First-principles data

Compound & Symmetry & Case & experiment & Method & Remark & Cell volume per atom [Å³/atom] \\
\hline
Ta2Nb2CN3 & Cm & uniaxial strain ε = -1% along [100] & - & SevenNet-l3i5 (machine-learned potential) & - & 10.9 \\
KLaS2 & R-3m & - & volume 28.79 Å³/atom (300 K, diffraction) & r2SCAN & - & 29.2 \\
D03 triiron aluminide & - & -1% biaxial strain parallel to (111) & - & EAM (force field) & - & 12.4 \\
YSc2Hf3N6 & C2/m & +3% biaxial strain parallel to (010) & - & r2SCAN & - & 12.5 \\
Co2Ag2Cu3 & R3m & - & - & PET-OMat-S (machine-learned potential) & - & 13.4 \\
Ir2AgZn5 & I4/mmm & uniaxial strain ε = +0.5% along [100] & - & PBEsol & - & 13.8 \\
K2AgAsSeS3 & Cm & - & - & r2SCAN & - & 27.3 \\
C18H4F4N4S4 & P-1 & P = 2 GPa & C18H4F4N4S4 (P-1) at ambient pressure: volume 12.15 Å³/atom (93 K, diffraction) & rVV10 & doubtful: the cell isn't fully relaxed & 10.9 \\
ordered Zr0.5Ti1.5CoNiGe2 & Pm & - & - & r²SCAN+rVV10 & - & 14.0 \\
MgSn5O6 & P4mm & +1% biaxial strain in the (001) plane & - & MACE-MPA-0+D3(BJ) (machine-learned potential) & - & 18.0 \\
Nb4GaC2Sb & P-6m2 & P = 3 GPa & - & r2SCAN & - & 14.9 \\
Sr2AlTaO6 (strontium aluminum tantalate) & P4/mmm & P4/mmm-type order, 67% pairs of dissimilar atoms & - & PBEsol & - & 11.9 \\
TiCr2Ag9 & P4/mmm & - & - & MACE-MPA-0 (machine-learned potential) & - & 17.9 \\
Ti2Pt2InSb & I-42d & +1.2% biaxial strain parallel to (001) & - & HSE06 & - & 19.8 \\
NiAg6 & R-3m & - & - & EAM (force field) & - & 16.8 \\
FeCo2Ga & Fm-3m & - & volume 11.80 Å³/atom (diffraction) & PBEsol & - & 11.3 \\
Ti3CoS6 & R3 & R3-type order, 45% pairs of dissimilar atoms & - & PBEsol & - & 16.2 \\
Ga2Al2P3Sb & Cm & - & - & GAM & - & 22.9 \\
Ta10Nb3 & P-1 & P = 6 GPa & - & PET-MAD-S 1.6 (machine-learned potential) & - & 17.4 \\
MgYAg2 & P6_3/mmc & - & - & r2SCAN & - & 21.7 \\
Hf4CrCN4 & I4mm & - & - & SevenNet-l3i5 (machine-learned potential) & - & 11.6 \\
CdHg5SSe5 & P3m1 & - & - & PET-MAD-S 1.6 (machine-learned potential) & - & 29.0 \\
YNiAl2 & Cmcm & - & - & r2SCAN & - & 17.7 \\
Sc4HfTaCo6 & I4/mmm & - & - & PBEsol & - & 14.7 \\
ordered GaTe0.5Se0.5 & P6_3mc & -0.8% biaxial strain parallel to (0001) & - & r²SCAN+D3(BJ) & - & 27.1 \\
GeTi3O8 & P2/m & - & - & PBEsol & - & 10.1 \\
Mo2WAl3O12 & C2/m & - & - & SevenNet-l3i5 (machine-learned potential) & - & 10.4 \\
Pb4PSbBr2 & P2/m & - & - & PET-OMat-S (machine-learned potential) & - & 32.7 \\
CaRhPtSi2 & I-4m2 & - & - & r2SCAN & - & 16.8 \\
MnGaSbS & R3m & - & - & PET-OMat-S (machine-learned potential) & not the ground state & 25.8 \\
hexagonal delafossite ScCuO2 & - & uniaxial strain ε = -0.75% along [0001] & unstrained ScCuO2 (P63/mmc): volume 12.78 Å³/atom (11 K, diffraction) & rigid-ion Morse (force field) & - & 12.7 \\
C2H6Zn & P2_1/c & - & - & r²SCAN+rVV10 & - & 9.2 \\